Calculations on I on the Se site in NaYSSe [R3m] (1 out of 7) with HSE06 yield a calculated widest gap near the Fermi level of 2.900 eV and a calculated gap between filled and empty levels of 0.000 eV.

With TASK, we obtain for GeSi₆ [R3̄m] a calculated widest gap near the Fermi level of 0.981 eV and a calculated gap between filled and empty levels of 0.981 eV.

With HSE06, we obtain for a neutral In-on-Ga antisite in InGa₂Al₂N₅ [Imm2] (cell size N_atoms = 30) a calculated widest gap near the Fermi level of 2.958 eV and a calculated gap between filled and empty levels of 2.958 eV.

Calculations on Mg₅ZnO₆ [R32] with r2SCAN0 yield a calculated widest gap near the Fermi level of 5.587 eV and a calculated gap between filled and empty levels of 5.587 eV.

Calculations on a neutral O monovacancy (site 1 of 3) in SrGd₂Al₂O₇ [I4/mmm] (cell size N_atoms = 48) with HISS yield a calculated widest gap near the Fermi level of 4.966 eV, a calculated gap between filled and empty levels of 0.296 eV, a net spin moment of the cell of 56 μB and a largest spin moment on one atom of 6.927 μB.

Calculations on a neutral Y vacancy in Y2CI2 [P-3m1] (45-atom cell) with TPSSh yield a calculated widest gap near the Fermi level of 0.683 eV, a calculated gap between filled and empty levels of 0.232 eV and a net spin moment of the cell of 1 μB.

Calculations on Y on the Mg site in normal spinel MgAl₂O₄ (1 out of 8) with revM11 yield a calculated widest gap near the Fermi level of 9.240 eV and a calculated gap between filled and empty levels of 0.000 eV.

With vdW-DF-cx, we obtain for a neutral Ge monovacancy in Mg₂GeO₄ [Fddd] (cell size N_atoms = 28) a calculated widest gap near the Fermi level of 2.114 eV and a calculated gap between filled and empty levels of 0.204 eV. Experiment gives Mg2GeO4 (spinel, Fd-3m) an optical gap of 5.1 eV (film, spectroscopic ellipsometry).

Calculations on W on the vanadium site in m-LaVO₄ (1 out of 4) with AM05+U yield a calculated widest gap near the Fermi level of 2.231 eV and a calculated gap between filled and empty levels of 1.023 eV. When LaVO4 (P21/c) is measured, the optical gap is 3.4 eV (roughly, from a Tauc plot that assumes an indirect gap, at room temperature, by diffuse reflectance, on a polycrystal).

With PBE0, we obtain for Co substituting for Mg (6-fold site) in Mg2SiO4 [Cmc21] (5% Co) a calculated widest gap near the Fermi level of 5.533 eV, a calculated gap between filled and empty levels of 5.533 eV, a net spin moment of the cell of 3 μB and a largest spin moment on one atom of 2.685 μB. Experimentally, undoped Mg2SiO4 (forsterite, Pnma) has a band gap of 8.8 eV (298 K, approximate value).

Calculations on a neutral Si monovacancy in Mg₂SnSiN₄ [P222₁] (cell size N_atoms = 32) with DD-r2SCANH yield a calculated widest gap near the Fermi level of 2.049 eV, a calculated gap between filled and empty levels of 2.049 eV, a net spin moment of the cell of 4 μB and a largest spin moment on one atom of 0.748 μB.

Calculations on Hg on the Cd site (site 3 of 3) in Cd₄STe₃ [Pmn2₁] (1 out of 16) with HSE06 yield a calculated widest gap near the Fermi level of 1.461 eV and a calculated gap between filled and empty levels of 1.461 eV.

With HSE06, we obtain for Ga₆PAs₅ [P4̄m2] a calculated widest gap near the Fermi level of 1.583 eV and a calculated gap between filled and empty levels of 1.583 eV.

Calculations on a neutral K interstitial in Cs2KInBr4 [P2/m] (32-atom cell) with HSE06 (remark: doubtful: a hybrid seldom loses a moment, so this one has probably kept a false state from its start) yield a calculated widest gap near the Fermi level of 2.828 eV, a calculated gap between filled and empty levels of 0.000 eV, a net spin moment of the cell of 0.000 μB and a largest spin moment on one atom of 0.000 μB.

Calculations on In₅P₂AsSb₂ [I4̄m2] with HSE06 yield a calculated widest gap near the Fermi level of 0.363 eV and a calculated gap between filled and empty levels of 0.363 eV.

Calculations on Pt on the Cd site in CdSiP₂ chalcopyrite (1 out of 10) with r2SCAN+rVV10 yield a calculated widest gap near the Fermi level of 0.629 eV and a calculated gap between filled and empty levels of 0.629 eV. Experimentally, undoped CdSiP2 (chalcopyrite, I-42d) has a band gap of 2.2 eV (0 K).

Calculations on Sn₅S₆Se₄ [P3̄m1] with HSE06+D3(BJ) yield a calculated widest gap near the Fermi level of 1.239 eV and a calculated gap between filled and empty levels of 1.239 eV. Experimentally, SnS1.2Se0.8 (alloy, P-3m1) has a band gap of 1.71 eV (300 K, piezoreflectance).

With r²SCAN, we obtain for cinnabar-type HgTe a calculated widest gap near the Fermi level of 1.025 eV and a calculated gap between filled and empty levels of 1.025 eV. In experiments on HgTe (phase not stated), the band gap is 0.0 eV (zero-gap material).

Calculations on Pb₂CdSn₃S₆ [P1̄] with rVV10 yield a calculated widest gap near the Fermi level of 0.315 eV and a calculated gap between filled and empty levels of 0.315 eV.

With RS-DDH, we obtain for ZrTi₂N₂O₃ [C2/m] a calculated widest gap near the Fermi level of 3.226 eV and a calculated gap between filled and empty levels of 3.226 eV.

With r²SCAN, we obtain for Mg substituting for Au in CaYAuSeTe2 [Cmcm] (1 in 6) a calculated widest gap near the Fermi level of 1.155 eV and a calculated gap between filled and empty levels of 0.000 eV.

Calculations on GaAl₃Sb₄ [Pm] with r2SCAN+rVV10+SOC yield a calculated widest gap near the Fermi level of 0.662 eV and a calculated gap between filled and empty levels of 0.662 eV.

Calculations on neutral interstitial Zr in SrZrO₃ [C2/m] (cell size N_atoms = 40) with DSH (remark: doubtful: the moment doesn't fit the electron count, so bands are partly filled on this k-mesh) yield a calculated widest gap near the Fermi level of 3.732 eV, a calculated gap between filled and empty levels of 0.000 eV, a net spin moment of the cell of 1 μB and a largest spin moment on one atom of 0.370 μB.

With DD-r2SCANH, we obtain for Bi on the W site in SrWO₄ [C2/c] (1 out of 4) a calculated widest gap near the Fermi level of 2.942 eV, a calculated gap between filled and empty levels of 0.200 eV, a net spin moment of the cell of 1 μB and a largest spin moment on one atom of 0.419 μB.